Crystal & Symmetry & Case & Method & V/N [Å³ per atom] & measured \\
\hline
MgCdO2 & I-42d & - & r2SCAN+D3(BJ)-ATM & 14 & - \\
V5Si & R-3m & - & HSE06 & 13 & - \\
Y2O3 & Pbcn & at 20 GPa & PBEsol & 12 & Y2O3 (Ia-3) at ambient pressure: volume 14.87 Å³/atom (diffraction) \\
Hf2Ge2SeS & P4mm & - & PET-OMAD-S (machine-learned potential) & 18 & - \\
InTe & Fm-3m & - & LDA & 28 & volume 29.22 Å³/atom (diffraction) \\
InAuNiSn & P3m1 & under biaxial strain of +0.75% in the (11-20) plane & r2SCAN+rVV10 & 19 & - \\
Ga3Al2NSb4 & R3m & - & PET-OMAD-S (machine-learned potential) & 25 & - \\
Rb2HfCl2I4 & C2/m & uniaxial [100] strain of -1% & vdW-DF-cx & 37 & - \\
GaBF4 & I-42m & - & PBEsol & 15 & - \\
MgZnSn2Se3Te & Cm & - & HSE06 & 28 & - \\
InO & I4/mmm & - & HISS & 18 & - \\
BaSr2CaSe4 & Cmmm & under biaxial strain of +0.75% in the (010) plane & r²SCAN & 31 & - \\
Sr2MnO2Cl2 & I4/mmm & uniaxial [001] strain of +0.8% & HSE06 & 19 & - \\
Al2AsSb & I-42d & under biaxial strain of -1.2% in the (001) plane & PET-MAD-S 1.6 (machine-learned potential) & 26 & - \\
ScFe & Pm-3m & - & PET-OMat-S (machine-learned potential) & 15 & - \\
Fr2CsCuF6 & Fm-3m & - & PBEsol & 20 & - \\